Simulation summary

| Compound | Symmetry | System | Method | Remark | Result | experiment |
|---|---|---|---|---|---|---|
| CdHgCa2S4 | P3m1 | - | PBE+D3 | - | m_h* (harmonic average over directions) 0.390 mₑ | - |
| Ag1 Bi1 Br6 Cs2 | P4/mmm | - | PET-OMAD-S (machine-learned potential) | - | mean atomic volume 36.2 Å3/atom | - |
| rock-salt SnSe | - | - | DFT-LDA | - | mean atomic volume 25.5 Å3/atom | volume = 27.27 Å³/atom (diffraction) |
| calcite-type GaBO3 | R-3c | -2.4% biaxial strain in the (0001) plane | HSE06@PBE | - | calculated direct band gap 6.419 eV | - |
| Sr2HfMnO6 | P4/mmm | on the lattice of Sr2TiMnO6 | DFT (PBEsol) | - | average nearest-neighbor distance 2.030 angstrom; average distance from the Hf site to its 6 nearest neighbors 1.957 angstrom | - |
| δ′-NbN | P63/mmc | - | LAK | - | formation enthalpy -1.26 eV/atom | NbN (phase not stated): formation enthalpy = -59 kcal/mol (298 K) |
| zinc-blende CdTe | - | - | revPBE+D3(BJ) | - | calculated band gap 0.82 eV | band gap = 1.44 eV (298 K) |
| ordered Mg0.125Zn0.875O | Cm | - | PBE+D3(BJ) | - | electron band mass 0.19 mₑ | - |
| ordered Mg0.5Zn0.5O | P3m1 | P3m1 order with 33% unlike pairs | DFT (PBE) | - | calculated band gap 1.57 eV | Mg0.5Zn0.5O (alloy, P63mc): band gap = 4.5 eV (film) |
| O2 Si1 | C2221 | +2% biaxial strain in the (001) plane | r2SCAN meta-GGA | - | mean atomic volume 15.6 Å3/atom | unstrained O2 Si1 (C2221): volume = 15.08 Å³/atom (diffraction) |
| Ga1 O6 Sc3 | R-3 | at 12 GPa | DFT (PBE) | - | frequency of the lowest Γ-point optical mode (negative values denote imaginary frequencies) 180.2 cm^-1; ⟨ε_∞⟩ 4.536; orientationally averaged refractive index in the long-wavelength limit 2.130; Δn (n_e − n_o) -0.120 | - |
| Al1 Ga1 N1 P1 | P3m1 | at 3 GPa | PBEsol0 | doubtful: the run may have ended in a false, metastable or unconverged electronic or spin state | calculated band gap 0.80 eV | - |